DFT results

NbTaLi2O6 (space group R-3, rhombohedral), (0001) in-plane biaxial strain of +2% by PBE0@PBE → calculated energy gap 5.42 eV
L21 InAu2Yb by DFT (LDA) → calculated energy gap 0.00 eV
Mn2P2S3Se3 (space group R3, rhombohedral), (0001) in-plane biaxial strain of +0.5% by DFT-HSE06 → calculated energy gap 2.61 eV
Al10MnTa (space group P312, trigonal) by DFT (LDA) → calculated energy gap 0.00 eV
SnTiPb2O6 (space group Pmm2, orthorhombic) by DFT-PBEsol → calculated energy gap 1.72 eV
Sr4As2O (space group I4/mmm, tetragonal), +3% strain along the [110] axis, no transverse cell relaxation by HSE06@PBE → calculated energy gap 1.89 eV
Hf3SrBa2O9 (space group Cmmm, orthorhombic), with the lattice vectors of Ba2SrTi3O9 by HSEsol → calculated energy gap 5.34 eV
CuO (space group P63mc) by DFT-PBEsol → calculated energy gap 0.00 eV
AlLaMgO4 (space group I4mm, tetragonal) by DFT-PBEsol → calculated energy gap 2.37 eV
α-Sr3P2O8, +2% uniaxial deformation along [11-20] by PBE0@PBE → calculated energy gap 8.15 eV
VTa3O10 (space group Pm, monoclinic) by HSEsol → calculated energy gap 2.94 eV
Mg2SSe (space group P-4m2, tetragonal), -0.5% uniaxial deformation along [110] by WC → calculated energy gap 2.68 eV
cubic perovskite calcium hafnate (space group Pm-3m, cubic) by DFT-PBE → calculated energy gap 3.72 eV
GeSe, sheet, +2.25% uniaxial strain along a shortest lattice vector, other dimensions held by DFT-r2SCAN → calculated energy gap 1.13 eV
rock-salt NaCl (space group Fm-3m) by DFT-PBEsol → calculated energy gap 5.08 eV [observed: band gap = 8.6 eV (298 K)]
Sn2GeSi (space group P-4m2, tetragonal) by DFT-HSE06 → calculated energy gap 0.60 eV
MoTiCN (space group P3m1, trigonal), -1% uniaxial deformation along [1-100] by AM05 → calculated energy gap 0.00 eV
antimony pentoxide (space group P2_1/c, monoclinic), pressure: 5 GPa by HSE06@PBE → calculated energy gap 2.13 eV [observed: Sb2O5 (phase not stated): band gap = 3.0 eV (anodic passive film on the metal)]
2H-WSSe (space group P6_3mc, hexagonal), (0001) in-plane biaxial strain of +1% by GW (G0W0@LDA) → calculated energy gap 1.40 eV [observed: WSSe (P3m1): optical gap = 1.9 eV (film, 1 layer, 0 K, photoluminescence)]
InLiMoO4 (space group Cm) by DFT-PBEsol → calculated energy gap 2.39 eV
Zn5S2Se2Te (space group I4mm) by DFT-PBE → calculated energy gap 0.00 eV
Sb2Se2Te (space group R-3m, rhombohedral), (0001) in-plane biaxial strain of +2% by PBE+D3(BJ) (remark: doubtful: the gap is so narrow that the bands may be crossed or inverted) → calculated energy gap 0.09 eV
3R-MoS2 (space group R3m), +2.25% shear strain between [0001] and [11-20] by HSE06@PBE → calculated energy gap 1.24 eV
Ru2LaP2 (space group I4/mmm, tetragonal), (110) in-plane biaxial strain of +1.2% by WC → calculated energy gap 0.00 eV [observed: unstrained Ru2LaP2 (I4/mmm): band gap = 0 eV (a metal, no gap)]